First-principles data

Crystal & Symmetry & Case & Functional & Remark & Result & measured \\
\hline
CeAu2Al2 & P4/nmm & - & r2SCAN & - & bulk elastic modulus 101 GPa & - \\
L21 Co$_2$TaGa(1 1 0) surface & - & - & r2SCAN & on (110), next to Ta & r2SCAN activation energy for dissociation of adsorbed H$_2$ 0.02 eV; TS energy for H$_2$ bond scission calculated with the r2SCAN meta-GGA -0.43 eV & - \\
BiCuTe$_2$ & Pnma & - & r2SCAN+rVV10 & - & mass density 7.38 g/cc; energy relative to the most stable decomposition products 50 meV/atom; cohesive energy (E$_{coh}$) 3.06 eV atom⁻¹ & - \\
KBS2 & R-3c & - & r2SCAN+rVV10 & - & theoretical bandgap 3.03 eV & - \\
Ta6W5Rh & Immm & - & r2SCAN+rVV10 & - & bulk elastic modulus 264 GPa & - \\
Hf$_2$N & P$\bar{3}$m1 & - & r2SCAN & - & net magnetization 0.00 μ_B/atom & - \\
CdSn$_2$As$_2$(0001) surface & R$\bar{3}$m & - & RPBE & - & surface formation energy 0.20 J m⁻² & - \\
Fe$_4$Al$_3$ & I4/mmm & - & r2SCAN & - & mass density 5.79 g/cc; energy relative to the most stable decomposition products 55 meV/atom; cohesive energy (E$_{coh}$) 4.39 eV atom⁻¹; Fermi-level density of states 0.39 per eV per atom & - \\
ZrTe$_3$ & P2$_1$/m & - & optB88-vdW & - & formation energy from the elements -0.72 eV atom⁻¹ & - \\
Th$_3$AsN$_3$ & R3m & - & HSE06 & - & theoretical bandgap 1.53 eV & - \\
Cu$_3$Au$_4$Al & I4/mmm & - & r2SCAN & - & net magnetization 0.00 μ_B/atom & - \\
PdAl$_7$W$_{12}$O$_{48}$ & P1 & - & r2SCAN & - & theoretical bandgap 1.12 eV & - \\
PdN$_6$O$_{14}$ & P2$_1$/c & - & HSE06 & - & theoretical bandgap 2.06 eV & - \\
Ca$_2$Cu & Pnma & - & optB86b-vdW & - & cell volume per atom 29.3 Å³/atom & - \\
Ag$_4$In$_3$Ga(SeO$_4$)$_8$ & C2/m & - & r2SCANh & - & cell volume per atom 14.2 Å³/atom & - \\
Na$_3$GeTaSi$_3$O$_{12}$ & Cc & - & HSE06 & - & cell volume per atom 12.2 Å³/atom & - \\
NiO2 & R-3m & (0001) surface, against: GaAs & r2SCAN+U & - & ionisation potential from a semi-local functional 8.87 eV; electron affinity E$_{ea}$ calculated with a semilocal XC functional 7.15 eV & - \\
telluronevskite (Bi$_3$TeSe$_2$) & P$\bar{3}$m1 & (0001) facet & rev-vdW-DF2 & - & WF 4.67 eV & - \\
La3TiO & Pm-3m & (110) surface & r2SCAN+rVV10 & - & WF 2.68 eV & - \\
Pb$_2$P$_3$O$_{10}$ & Cm & - & r2SCAN & - & net magnetization 0.00 μ_B/atom & - \\
UCo$_2$ & Fd$\bar{3}$m & - & PBEsol & - & cell volume per atom 13.2 Å³/atom & volume 14.16 Å³/atom (diffraction) \\
La$_4$Ag$_3$Ga & P4/mmm & - & r2SCAN & - & bulk elastic modulus 54 GPa & - \\
Ni2Si & I4/mmm & (111) surface, no spin & r2SCAN & - & WF 4.88 eV & Ni2Si (Pnma): work function 4.94 eV \\
Tm$_3$Ir$_2$Si$_3$ & Cmcm & - & r2SCAN & - & formation energy from the elements -1.12 eV atom⁻¹ & - \\